[DFT (PBEsol)] Al3GaSb3As in R3m: lowest optical phonon at the zone centre (negative if imaginary) = 38.95 cm⁻¹
[r2SCAN meta-GGA] zirconium titanium silicide ZrTiSi4 in Amm2: density of states within about 0.2 eV of the Fermi level = 0.211 states/eV per atom, Drude plasma energy (mean over directions) = 2.831 eV, resistivity times mean free path, ρλ (mean over directions) = 31.77 10⁻¹⁶ Ω m²
[r2SCAN meta-GGA] stannite-type copper zinc germanium sulfide: calculated band gap = 0.78 eV; vs measured: band gap 2.25 eV (stannite, 300 K, direct)
[DFT (PBEsol)] intermetallic Ag5Sn in P-62m, +1% (0001) biaxial strain: density of states within about 0.2 eV of the Fermi level = 0.314 states/eV per atom, mean in-plane stress, positive in tension = 1.748 GPa
[rigid-ion Morse (force field)] lithium titanium tin oxide Li4TiSnO6 in C2/m: volume = 10.0 Å³/atom
[DFT (PBEsol)] intermetallic Sc2Mn2Al in Immm: density of states within about 0.2 eV of the Fermi level = 1.059 states/eV per atom, spin polarisation near the Fermi level = -8.30 %, largest spin moment on one atom = 0.207 μB
[HSE06 hybrid DFT] TiSi2C3 in Imm2 (remark: without LO-TO splitting): top optical phonon = 812 cm-1
[SevenNet-0 (machine-learned potential)] Al2In3P2Sb3 in R3m, -3% (0001) biaxial strain: energy relative to the unstrained cell = 13.82 meV/atom, mean in-plane stress, positive in tension = -2.598 GPa
[r2SCAN meta-GGA] intermetallic Ti3W2Al in P4/mmm: resistivity times mean free path, ρλ (along c) = 41.93 10⁻¹⁶ Ω m²
[SevenNet-0 (machine-learned potential)] potassium tin oxide KSnO3 in P4mm (remark: without LO-TO splitting): top optical phonon = 555 cm-1
[DFT (PBEsol)] MoRh in P2/m: lowest optical phonon at the zone centre (negative if imaginary) = 120.2 cm⁻¹
[TM] strontium indium iodide SrIn2I4 in C2/m, under an applied pressure of 1 GPa: calculated smallest direct gap = 2.336 eV
[PET-OMat-S (machine-learned potential)] intermetallic ZrPd2Ga in Fm-3m: volume = 16.9 Å³/atom
[HSE06 hybrid DFT] intermetallic TiAl2 in P6222: volume = 16.7 Å³/atom; vs measured: TiAl2 (Cmmm): volume 16.09 Å³/atom (diffraction)
[HSE06 hybrid DFT] InSnSb in P63mc, +2.4% uniaxial strain along [0001], other dimensions held: density of states within about 0.2 eV of the Fermi level = 0.352 states/eV per atom, energy relative to the unstrained cell = 2.741 meV/atom, uniaxial stress, positive in tension = 1.003 GPa
[DFT (PBEsol)] In4GaPAs4 in Imm2: volume = 26.4 Å³/atom
[PBEsol+SOC] gadolinium tin carbide GdSnC in P4/nmm: density of states within about 0.2 eV of the Fermi level = 0.597 states/eV per atom, largest spin moment on one atom = 6.670 μB, largest orbital moment on one atom, in size = 0.021 μB
[HSE06 hybrid DFT] Rb2TeO3 in P321, +1.5% biaxial strain in the (0001) plane, other dimensions held (remark: without LO-TO splitting): top optical phonon = 784 cm-1
[vdW-DF-cx] rubidium rhodium sulfide RbRhS2 in P-3m1: volume = 21.1 Å³/atom
[DFT (PBEsol)] CaZn2GaSi in I4mm: elastic constant C33 = 157.7 GPa, elastic constant C44 = 58.57 GPa, Poisson's ratio (Hill average) = 0.217, longitudinal speed of sound in a polycrystal = 5.294 km/s, transverse speed of sound in a polycrystal = 3.182 km/s, elastic Debye temperature = 401.4 K
[PET-OMat-S (machine-learned potential)] scandium molybdenum nitride ScMoN3 in Ama2: shear modulus (Hill average) = 54.98 GPa, Young's modulus (Hill average) = 145.1 GPa, Poisson's ratio (Hill average) = 0.320, longitudinal speed of sound in a polycrystal = 6.739 km/s, transverse speed of sound in a polycrystal = 3.467 km/s, elastic Debye temperature = 488.1 K
[PBEsol+DMFT] Ni2YGeP in I4mm: calculated band gap = 0.00 eV
[DFT (PBEsol)] intermetallic Au4InSn3 in Pmm2 (remark: without LO-TO splitting): top optical phonon = 175 cm-1
[r2SCAN meta-GGA] gold zinc antimonide Au2ZnSb in R3m: density of states within about 0.2 eV of the Fermi level = 0.346 states/eV per atom, mean Fermi velocity = 8.964 10⁵ m/s, Drude plasma energy (mean over directions) = 6.505 eV, Drude plasma energy (in the basal plane) = 7.092 eV, Drude plasma energy (along c) = 5.133 eV, resistivity times mean free path, ρλ (mean over directions) = 11.94 10⁻¹⁶ Ω m²
[SevenNet-0+D3(BJ) (machine-learned potential)] LaZrN2I in P21/m, at 2 GPa (remark: doubtful: it relaxed to a cell whose proportions differ from the given one's by over 8%; without LO-TO splitting): top optical phonon = 652 cm-1
[PET-OMat-S (machine-learned potential)] intermetallic ZrCdGa2 in P4/mmm: bulk modulus = 89 GPa
[r²SCAN+D4] LiCa2O2Br in R-3m: volume = 18.6 Å³/atom
[PET-OMAD-S (machine-learned potential)] Rh3Pt3Au2Zn4 in I4/mmm: shear modulus (Hill average) = 52.80 GPa, Young's modulus (Hill average) = 145.3 GPa, highest zone-centre vibration of the computed cell = 241.8 cm⁻¹, energy of mixing from Pt3AuZn2 and Rh3AuZn2 in the P4/mmm structure = -10.52 meV/atom, Poisson's ratio (Hill average) = 0.376, longitudinal speed of sound in a polycrystal = 4.195 km/s
[HSE06 hybrid DFT] silver tetrachlorogallate in I-4 (remark: doubtful: two programs disagree under PBEsol): lattice constant a = 6.082 Å
[DFT (PBEsol)] palladium nickel oxide PdNiO2 in R-3m (remark: without LO-TO splitting): top optical phonon = 621 cm-1
[DFT (PBEsol)] intermetallic LiNbOsSn in F-43m (remark: without LO-TO splitting): top optical phonon = 411 cm-1
[DFT (PBEsol)] Zn2Hg2Se3Te in P-4m2: volume = 26.7 Å³/atom